DFT results

monoclinic C₂₀H₁₄S₂ (#14), at 2 GPa | rVV10 | volume 8.9 Å³ per atom [observed: C20H14S2 (P21/c) at ambient pressure: volume 10.11 Å³/atom (93 K, diffraction)]
NaAlAs (C2/m) | LDA | volume 21.1 Å³ per atom
orthorhombic Ba1 Co1 O2 (#67), +0.75% (010) biaxial strain | SevenNet-0 (machine-learned potential) | volume 15.8 Å³ per atom [observed: unstrained Ba1 Co1 O2 (P3121): volume 16.62 Å³/atom (diffraction)]
In2VAsO8 (I-4) | PBEsol | volume 10.9 Å³ per atom
rhombohedral C1 Hf2 Mg1 (#160) | PBEsol | volume 17.8 Å³ per atom
tetragonal Hf3 O8 Zr1 (#115), -3% (001) biaxial strain | SevenNet-l3i5 (machine-learned potential) | volume 10.9 Å³ per atom
Rh2Al3 (Fddd) | r2SCAN | volume 13.9 Å³ per atom
orthorhombic La3 Pb4 (#71) | PBEsol | volume 32.8 Å³ per atom
orthorhombic B4 Cr1 Y1 (#65) | OFR2 | volume 9.7 Å³ per atom [observed: B4 Cr1 Y1 (Pbam): volume 9.87 Å³/atom (diffraction)]
tetragonal Ba2 O5 P2 (#123) | r2SCAN-L | volume 13.9 Å³ per atom
rhombohedral Co6 Mo7 (#166), uniaxially strained by +3% along [1-100] | PBEsol | volume 12.9 Å³ per atom
monoclinic ferrocene (C₁₀H₁₀Fe), at 3 GPa | HSE06+D3 | volume 7.8 Å³ per atom